Calculated properties

| Formula | Symmetry | Case | Theory | Remark | Result | lab value |
|---|---|---|---|---|---|---|
| Cr3AlN2 | P63/mmc | - | DFT (LDA) | - | electronic density of states near the Fermi level (within about 0.4 eV) 1.024 states/eV per atom; spin polarisation near the Fermi level 36.16 %; maximum site-projected spin moment 2.069 μB | - |
| TiZrV2Se8 | P2/m | at 1 GPa | rev-vdW-DF2 | - | electronic density of states near the Fermi level (within about 0.4 eV) 0.554 states/eV per atom; spin polarisation near the Fermi level 39.21 %; maximum site-projected spin moment 1.102 μB | - |
| Co<sub>3</sub>Ru<sub>2</sub>Si<sub>10</sub> | No. 166 | P = 7.5 GPa | DFT-PBEsol | - | electronic density of states near the Fermi level (within about 0.4 eV) 0.375 states/eV per atom | - |
| WMo<sub>2</sub>Si<sub>3</sub>C<sub>6</sub> | No. 156 | - | vdW-DF3-opt1 | - | electronic density of states near the Fermi level (within about 0.4 eV) 0.406 states/eV per atom | - |
| CdAu<sub>2</sub>GeTe<sub>4</sub> | No. 38 | - | DFT-PBEsol | - | electronic density of states near the Fermi level (within about 0.4 eV) 0.412 states/eV per atom; ΔE relative to the I-42m configuration 35.07 meV per atom | - |
| Cu2Sn3ZnO6 | P4mm | on the lattice of Cd2Sn3ZnO6 | rVV10 | - | electronic density of states near the Fermi level (within about 0.4 eV) 0.425 states/eV per atom | - |
| Sn<sub>3</sub>ZrS<sub>7</sub>Te | No. 156 | uniaxially strained by +1.6% along [1-100] | r2SCAN+rVV10 | - | electronic density of states near the Fermi level (within about 0.4 eV) 0.154 states/eV per atom; strain energy per atom 1.859 meV per atom; uniaxial normal stress (compression negative) 1.627 GPa | - |
| NiPt<sub>6</sub>Fe | No. 123 | (001) in-plane biaxial strain of +4.5%, no out-of-plane cell relaxation | DFT-PBEsol | - | electronic density of states near the Fermi level (within about 0.4 eV) 1.354 states/eV per atom; spin polarisation near the Fermi level -19.35 %; maximum site-projected spin moment 3.298 μB; strain energy per atom 87.58 meV per atom; average in-plane stress (tensile positive) 19.58 GPa | - |
| Ta4V6PbSi | P-3m1 | - | DFT-PBEsol | - | electronic density of states near the Fermi level (within about 0.4 eV) 1.032 states/eV per atom | - |
| Ir2AgPt3Ni2Al8 | Amm2 | - | DFT (r2SCAN) | - | electronic density of states near the Fermi level (within about 0.4 eV) 0.317 states/eV per atom | - |
| Co<sub>2</sub>Nb | No. 194 | biaxially strained by -3% in the (10-10) plane | hybrid DFT (HSE06) | - | electronic density of states near the Fermi level (within about 0.4 eV) 0.482 states/eV per atom; spin polarisation near the Fermi level -0.07 %; maximum site-projected spin moment 2.182 μB | - |
| ordered FePd<sub>6</sub>Zn<sub>0.5</sub>Hg<sub>0.5</sub> | No. 139 | ferromagnetic order | SOGGA11 | - | electronic density of states near the Fermi level (within about 0.4 eV) 0.899 states/eV per atom; spin polarisation near the Fermi level -16.34 %; maximum site-projected spin moment 3.168 μB | - |
| Rh4AuMg3 | P4/mmm | - | DFT (LDA) | - | electronic density of states near the Fermi level (within about 0.4 eV) 0.888 states/eV per atom | - |
| C<sub>4</sub>N<sub>5</sub>O<sub>3</sub> | No. 2 | P = 4.5 GPa | r2SCAN+D3(BJ) | - | electronic density of states near the Fermi level (within about 0.4 eV) 0.198 states/eV per atom | - |
| CuRh<sub>5</sub>Fe<sub>2</sub> | No. 139 | - | DFT (r2SCAN) | - | electronic density of states near the Fermi level (within about 0.4 eV) 1.041 states/eV per atom; maximum site-projected spin moment 3.197 μB | - |
| Sn<sub>2</sub>Pd<sub>3</sub>Ni<sub>5</sub>Sr<sub>4</sub>Ge<sub>6</sub> | No. 42 | - | DFT (r2SCAN) | - | electronic density of states near the Fermi level (within about 0.4 eV) 0.563 states/eV per atom | - |
| Cu9In4 | P-43m | at 10 GPa | DFT (LDA) | - | electronic density of states near the Fermi level (within about 0.4 eV) 0.176 states/eV per atom | - |
| Mo<sub>3</sub>Ni<sub>2</sub>O<sub>8</sub> | No. 186 | biaxially strained by -2% in the (0001) plane | DFT-PBEsol | doubtful: this method may have relaxed the cell to another structure than the given one | electronic density of states near the Fermi level (within about 0.4 eV) 0.397 states/eV per atom; spin polarisation near the Fermi level -45.53 %; maximum site-projected spin moment 1.463 μB; strain energy per atom 9.479 meV per atom; average in-plane stress (tensile positive) -6.953 GPa | unstrained Mo3Ni2O8 (hexagonal, polar honeycomb M2Mo3O8 type, P63mc): ordered moment = 1.1 μB (single crystal, for Ni, 2 K, single-crystal neutron diffraction) |
| RuCrMo<sub>2</sub>N<sub>4</sub> | No. 156 | ordered, space group P3m1, 9% unlike pairs | HSE12s | - | electronic density of states near the Fermi level (within about 0.4 eV) 0.505 states/eV per atom | - |
| V4NO | I41md | - | hybrid DFT (HSE06) | - | electronic density of states near the Fermi level (within about 0.4 eV) 0.483 states/eV per atom | - |
| YSc<sub>3</sub>N<sub>2</sub> | No. 194 | biaxially strained by +1.2% in the (0001) plane | DFT (r2SCAN) | - | electronic density of states near the Fermi level (within about 0.4 eV) 0.751 states/eV per atom; strain energy per atom 3.962 meV per atom; average in-plane stress (tensile positive) 3.071 GPa | - |
| Ni<sub>3</sub>PtS<sub>6</sub> | No. 148 | ordered, space group R-3, 50% unlike pairs | HSE03 | - | electronic density of states near the Fermi level (within about 0.4 eV) 0.450 states/eV per atom | - |
| PdCo2PtGe2 | Amm2 | - | DFT-PBEsol | - | electronic density of states near the Fermi level (within about 0.4 eV) 0.770 states/eV per atom; maximum site-projected spin moment 1.230 μB | - |
| Sc<sub>6</sub>AsP<sub>2</sub>Sb<sub>3</sub> | No. 12 | - | r2SCAN+SOC | - | electronic density of states near the Fermi level (within about 0.4 eV) 0.199 states/eV per atom | - |
| Pt3ReS8 | No. 12 | - | rVV10 | - | electronic density of states near the Fermi level (within about 0.4 eV) 0.349 states/eV per atom; spin polarisation near the Fermi level 2.46 %; maximum site-projected spin moment 1.196 μB | - |
| Sn<sub>2</sub>TiTaSe<sub>8</sub> | No. 12 | - | DFT (r2SCAN) | - | electronic density of states near the Fermi level (within about 0.4 eV) 0.342 states/eV per atom | - |
| VSi<sub>2</sub>C<sub>3</sub> | No. 36 | - | DFT-PBEsol | - | electronic density of states near the Fermi level (within about 0.4 eV) 0.417 states/eV per atom; spin polarisation near the Fermi level 37.33 %; maximum site-projected spin moment 0.766 μB | - |
| ordered Ta<sub>0.25</sub>Nb<sub>0.75</sub>S<sub>2</sub> | No. 44 | P = 3 GPa | rev-vdW-DF2 | - | electronic density of states near the Fermi level (within about 0.4 eV) 0.685 states/eV per atom | - |
| D024 Pt<sub>3</sub>Ti | No. 194 | +1.12% [0001]/[11-20] shear strain | vdW-DF2 | - | electronic density of states near the Fermi level (within about 0.4 eV) 0.618 states/eV per atom | - |
| Ti3CrCN | Amm2 | spins parallel | DFT-PBEsol | - | electronic density of states near the Fermi level (within about 0.4 eV) 0.598 states/eV per atom; spin polarisation near the Fermi level -1.65 %; maximum site-projected spin moment 0.382 μB | - |
| Ni<sub>15</sub>CoFe<sub>4</sub> | No. 123 | uniaxially strained by -2% along [110] | HISS | - | electronic density of states near the Fermi level (within about 0.4 eV) 0.181 states/eV per atom; spin polarisation near the Fermi level 3.01 %; maximum site-projected spin moment 3.586 μB | - |
| Mo<sub>3</sub>TiS<sub>4</sub>Se<sub>4</sub> | No. 156 | - | r2SCAN+rVV10 | - | electronic density of states near the Fermi level (within about 0.4 eV) 0.125 states/eV per atom | - |